Simulation summary

compound  symmetry  case  functional  remark  result  experimental value
Ra₂AuInO₄  P4/mmm  magnesium atom occupying a gold lattice site, 1 out of 4  r²SCAN  -  net spin moment of the cell 0.927 μB; largest spin moment on one atom 0.051 μB  -
Sr2AgGa  Amm2  (010) surface, 6.8 Å film  HISS  -  calculated band gap 0.00 eV  -
Ti₃B₃N(001) surface  Cmcm  film thickness 4.5 Å  r²SCAN+D3(BJ)-ATM  -  density of states within about 0.2 eV of the Fermi level 0.511 states/eV per atom  -
Cs2TcBr4I2  I4/mmm  neutral I vacancy, 36-atom cell, from the pure elements  r²SCAN+SOC  doubtful: it includes the strain energy of another functional's geometry  formation energy 0.93 eV  -
Ta₅Mo(010) surface  Cmmm  film thickness 20.8 Å  r²SCAN+rVV10+SOC  -  density of states within about 0.2 eV of the Fermi level 1.139 states/eV per atom  -
Pd₃Se₈  R3̄  -  r²SCAN  -  density of states within about 0.4 eV of the Fermi level 0.542 states/eV per atom  -
RbAgC₂  P4/mmm  arsenic atom occupying a carbon lattice site, 1 out of 16  HSE06  -  calculated widest gap near the Fermi level 1.762 eV; calculated gap between filled and empty levels 0.974 eV; net spin moment of the cell 1 μB; largest spin moment on one atom 0.390 μB  -
BaPdP  P213  neutral Ba vacancy, 24-atom cell  r²SCAN  -  mean outward shift of the defect site's first shell of neighbours -0.024 Å; largest shift of a host atom 0.221 Å  -
Co₈Ga(001) surface  I4/mmm  film thickness 5.2 Å  PBEsol  -  net magnetic moment 1.48 μB per atom  -
Na₂ThAs₂(101̄1) surface  P3̄m1  film thickness 17.2 Å  HSE06  -  ionization potential 4.70 eV  -
Ni₃GeSe₄  I4̄2m  neutral selenium self-interstitial, supercell of 32 atoms  mBEEF  doubtful: the cells may differ in a second way, such as a distortion that only some of them made, so their differences needn't come from the stated change  density of states within about 0.4 eV of the Fermi level 0.577 states/eV per atom  -
Rb5Au3O2  Pbam  (100) surface, 14.6 Å film  HSE06  -  calculated band gap 1.65 eV  -
TiNiGe  P4/nmm  neutral nickel vacancy, supercell of 24 atoms  r²SCAN+rVV10  -  density of states within about 0.4 eV of the Fermi level 0.540 states/eV per atom  -
RbGaBr₆  P1  -  r²SCAN  -  calculated widest gap near the Fermi level 2.559 eV; calculated gap between filled and empty levels 2.559 eV  -
Cu2Sn3  -  (0001) film, about 13 Å thick, with Sb for the outermost Sn  MVS  doubtful  work function 4.91 eV  -
VH4O2Cl2  C2/m  neutral Cl interstitial, 45-atom cell, from the pure elements  HSE06  not the ground state; doubtful: it includes the strain energy of another functional's geometry  formation energy 0.64 eV  -
Cu₇Al₃(100) surface  C2/m  film thickness 6.4 Å  r²SCAN  -  mean distance to the nearest neighbour 2.496 Å; distance between the film's outermost nuclei 5.011 Å; shortest distance between two atoms 2.438 Å  -
MnPdS₂  R3̄m  -  MACE-MPA-0 (machine-learned potential)  -  volume 16.8 Å³ per atom  -
U₂Ru₂Sn(100) surface  P4/mbm  film thickness 11.2 Å  HSE06  -  calculated band gap 0.00 eV  -
SnSbAs₂  R3m  cadmium atom occupying an antimony lattice site, 1 out of 7  GAM  doubtful: the average over energy may be far from the value at the Fermi level itself, and can even change the other way  density of states within about 0.4 eV of the Fermi level 0.394 states/eV per atom  -
Ta₄RhCo  P4/mcc  -  r²SCAN  -  volume 16.1 Å³ per atom  -
Nb₄ZnSi(101) surface  P4/mcc  film thickness 3.9 Å  HSE06  -  work function 4.08 eV  -
Fe₂Pd₃Ni  -  (100)-oriented film, ~12 Å slab cut parallel to {112} of the tetragonal parent structure, with Co occupying the outermost Fe sites  HSE06  -  calculated band gap 0.00 eV  -
Ag₂SiTe₃  Cc  selenium atom occupying a tellurium lattice site (site 1 of 3), 1 out of 18  HSE06  -  calculated widest gap near the Fermi level 1.012 eV; calculated gap between filled and empty levels 1.012 eV  -
cubic perovskite BaRuO3  Pm-3m  -  LDA  -  net magnetic moment 0.21 μB per atom  saturation moment per atom = 0.16 μB (3C cubic perovskite)
CuAgMnSiS4  I-4  -  LDA+U+SOC  doubtful: it includes the strain energy of another functional's geometry  energy of mixing from Cu2MnSiS4 and Ag2MnSiS4 in the I-42m structure 0.729 meV/atom  -
CsSiP2O7F  P21  Sb substituting for P (site 2 of 2), 1 in 8  LDA  doubtful: it includes the strain energy of another functional's geometry  substitution energy 5.67 eV  -
RuIr₂Si₂  P3̄m1  -  r²SCAN+SOC  -  density of states within about 0.4 eV of the Fermi level 0.543 states/eV per atom  -
Ge₂SbTe₄(110) surface  C2/m  film thickness 7.8 Å  r²SCAN+SOC  doubtful: it includes the strain energy of another functional's geometry  surface energy 0.18 J/m²  -
CsNaHgF₆  P312  neutral interstitial oxygen atom, supercell of 27 atoms  HSE06  doubtful: the run may have ended in a false, metastable or unconverged electronic or spin state  density of states within about 0.4 eV of the Fermi level 0.301 states/eV per atom  -
V₂CoPd(110) surface  P4/mmm  film thickness 7.4 Å  HSE06  -  calculated band gap 0.00 eV  -
BaB₂GeO₆  R3̄  nitrogen atom occupying an oxygen lattice site, 1 out of 24  HSE06  -  calculated widest gap near the Fermi level 3.380 eV; calculated gap between filled and empty levels 3.380 eV; net spin moment of the cell 1 μB; largest spin moment on one atom 0.508 μB  -